First-principles data

Crystal; Space group; System; Theory; Average volume per atom [Å³/atom]; lab value
delafossite CuAlO2; #166; +1.6% uniaxial strain along [11-20]; r2SCAN+D4; 9.9; unstrained CuAlO2 (R-3m): volume = 10.04 Å³/atom (diffraction)